Within MACE-MPA-0 (machine-learned potential), NiFe (P4mm) is found to have a heat of formation of 0.0 eV/atom. Experimentally, Ni (Fm-3m) at ambient pressure has a volume of 10.94 Å³/atom (diffraction). Ni (Fm-3m) (at 4.5 GPa) was studied in PBEsol, where its V/N equals 10 A^3/atom. Within PBE, ordered Si0.5Ge0.5O2 (I-4m2) is found to have an elastic constant C33 of 296.8 GPa, an elastic constant C44 of 117.3 GPa, a Poisson's ratio νH in the Hill approximation of 0.268, a polycrystalline P-wave velocity of 8.686 km/s, a S-wave velocity of the polycrystalline material of 4.890 km/s and a Debye temperature from elastic constants of 753.9 K. Within MACE-MPA-0 (machine-learned potential), double perovskite Ba2NiWO6 ([110], [001] shear strain component = +6.75%) is found to have a ΔE vs. the undeformed cell of 16.24 meV atom⁻¹ and a τ_shear of 5.618 GPa. Within PBE, Ag3Cd (Pnnm) (-1% biaxial strain in the (100) plane) is found to have a V/N of 19 A^3/atom. Mn5CdSe (P4/mmm) (+1.6% biaxial strain in the (001) plane, other dimensions held) was studied in PBEsol, where its net spin moment equals 0.0 μB/atom. MgZn2O3 (Cm) ((001) plane strained biaxially by +1.6%, remaining dimensions unchanged) was studied in LDA, where its direction-averaged in-plane stress σip (positive for tension) equals 5.195 GPa. Within MACE-MPA-0 (machine-learned potential), Sc2LuAlO6 (P-6m2) is found to have a softest optical mode frequency at q = 0 (negative if unstable) of -108.6 cm-1.